DFT results

1. niobium monoxide (Pm-3m): r²SCAN+rVV10 bulk modulus B 265 GPa
2. ordered Mg0.75Zn0.25Se (P4/mmm): MACE-MPA-0 (machine-learned potential) atomic volume 20.5 Å³ per atom
3. CoCuOSe (R3m), in the unit cell of PdCoOSe: DFT (PBEsol) (remark: doubtful: the gap is so narrow that the bands may be crossed or inverted) theoretical electronic band gap 0.12 eV
4. RhCoAl2 (P4/mmm): r2SCAN meta-GGA formation energy per atom -0.87 eV/atom
5. CuAu-I ordered In0.5Ga0.5As: DFT (PBE) lattice constant a 4.215 Å, unit cell dimension c 5.997 Å, mass per unit volume 5.212 g/cm³, ⟨dNN⟩ 2.555 Å
6. HfTi2CN2 (P3m1), under uniaxial strain of +1% in the [0001] direction: rSCAN density of states within about 0.4 eV of the Fermi energy 0.335 states/eV per atom
7. CuInTe2 (I-42d): revPBE+D3(BJ) atomic volume 29.9 Å³ per atom [measured: volume 29.33 Å³/atom (diffraction)]
8. PtCoO2 (R-3m), -4.5% uniaxial strain along [11-20], other dimensions held: r2SCAN meta-GGA (remark: doubtful) strain-induced change in total energy 28.60 meV atom⁻¹
9. MoSe2, sheet: revPBE E_vac − E_VBM 5.24 eV
10. Na4LiBr5 (I4/mmm): DFT (PBEsol) elastic tensor component C13 9.63 GPa, elastic tensor component C33 49.17 GPa, elastic tensor component C44 9.67 GPa
11. Cu2ZnSnSe4 (I-42m), +0.8% biaxial strain in the (001) plane: DFT-LDA strain-induced change in total energy 0.618 meV atom⁻¹, mean in-plane normal stress in the tension-positive convention 0.599 GPa
12. delta3-molybdenum mononitride: r²SCAN+D3(BJ) atomic volume 9.9 Å³ per atom [measured: volume 10.01 Å³/atom (diffraction)]
13. Ta3RuO8 (R-3), in the unit cell of RuIr3O8: DFT (PBEsol) ⟨dNN⟩ 1.980 Å, average distance from the Ta site to its 6 nearest neighbors 1.985 Å
14. copper (Cmcm): DFT (PBEsol) density of states within about 0.2 eV of the Fermi energy 0.294 states/eV per atom, Fermi-surface average of vF 10.32 10⁵ m/s, ΔE (vs. I4/mmm phase) 116.7 meV atom⁻¹
15. Sb2SeTe2 (C2/m): DFT-LDA atomic volume 29.0 Å³ per atom [measured: Sb2SeTe2 (R-3m): volume 30.32 Å³/atom (302 K, diffraction)]
16. TlCu2Te2 (I4/mmm): DFT-LDA atomic volume 22.5 Å³ per atom
17. Al2YLaO6 (P4/mmm): DFT (PBEsol) formation energy per atom -3.32 eV/atom
18. Sn2In3Ag3 (Pm): MACE-MPA-0 (machine-learned potential) atomic volume 24.4 Å³ per atom
19. AlCoNiTi (P4mm), in the unit cell of TiRhCoAl: rSCAN magnetic moment per atom 0.33 Bohr magnetons per atom
20. Pd2SrAs2 (I4/mmm), biaxially strained by +3% in the (001) plane: DFT (PBEsol) theoretical electronic band gap 0.00 eV [measured: unstrained Pd2SrAs2 (I4/mmm): band gap 0 eV (a metal, no gap)]
21. ReMo2 (Fmmm), biaxially strained by -1% in the (001) plane: PET-OMat-S (machine-learned potential) strain-induced change in total energy 4.237 meV atom⁻¹, mean in-plane normal stress in the tension-positive convention -4.485 GPa
22. ReSnS2Se2 (P3m1): rev-vdW-DF2 formation energy per atom -0.21 eV/atom
23. PbCaZr2O6 (I-42m): SCAN (remark: doubtful) electron band mass 0.47 mₑ
24. InF3 (R-3c): DFT (PBE) mass per unit volume 4.403 g/cm³, ⟨dNN⟩ 2.106 Å, lattice constant a 5.540 Å, unit cell dimension c 14.63 Å, average distance from the In site to its 6 nearest neighbors 2.106 Å [measured: density 4.39 g/cm³ (hexagonal, 298 K), a = 5.41, c = 14.377 Å (diffraction)]